| Compound | Symmetry | System | observed | Method | Remark | Result |
|---|---|---|---|---|---|---|
| rhombohedral strontium aluminum titanium oxide SrAl2TiO6 | R32 | - | - | optB88-vdW | - | hole mass (harmonic mean over directions) 1.323 m_e |
| cubic Cr3Pd intermetallic | Pm-3n | - | - | DFT-PBEsol | - | volume 12 Å³/atom |
| monoclinic In8Al2P8BiSb | Pm | -1% biaxial strain parallel to (010) | - | DFT (r2SCAN) | - | volume 26 Å³/atom |
| FeB2 | Pmmn | - | FeB2 (P6/mmm): volume = 8.12 Å³/atom (diffraction) | DFT (r2SCAN) | - | volume 8 Å³/atom |
| tetragonal titanium selenide Ti5Se4 | I4/m | - | - | DFT (r2SCAN) | - | bulk modulus 90 GPa |
| trigonal Nb3TeI7 | P3m1 | uniaxially strained by +1.6% along [11-20] | - | r2SCAN+D3(BJ) | - | electron effective mass 0.95 m_e |
| triclinic BiPbAsO5 | P-1 | - | - | HISS | - | volume 17 Å³/atom |
| monoclinic cobalt nickel silicide CoNiSi2 | P21 | strained +5.4% in shear between [010] and [001] | - | DFT (r2SCAN) | - | mean distance to the nearest neighbour 2.306 Å; shortest distance from Si to its first shell of neighbours 2.268 Å; longest distance from Si to its first shell of neighbours 2.813 Å |
| Ni2Pd4Cu3Al3 | P3m1 | - | - | revTPSS | doubtful: it includes the strain energy of another functional's geometry | formation energy -0.4 eV/atom |
| trigonal Mg4Cd2S5Se | P3m1 | - | - | DFT-PBEsol | - | formation energy -1.1 eV/atom |
| rhombohedral strontium lead antimonide SrPb2Sb2 | R-3m | - | - | DFT (r2SCAN) | - | formation energy -0.6 eV/atom |
| 87R-SiC | R3m | +1.5% uniaxial strain along [1-100] | unstrained SiC (hexagonal, P63mc): band gap = 3.26 eV | DFT (r2SCAN) | - | computed band gap 2.3 eV |
| tetragonal ZrMnPd6 intermetallic | P4/mmm | - | - | DFT (r2SCAN) | - | bulk modulus 172 GPa |
| tetragonal Ta6WMo intermetallic | I4/mmm | - | - | DFT (r2SCAN) | - | volume 17 Å³/atom |
| orthorhombic lithium silver antimonide Li2AgSb | Amm2 | - | - | PET-MAD-S 1.6 (machine-learned potential) | - | formation energy -0.2 eV/atom |
| tetragonal Zr4AuIn3 intermetallic | P4/mmm | - | - | DFT-PBEsol | - | lowest optical phonon at the zone centre (negative if imaginary) 54.26 cm⁻¹ |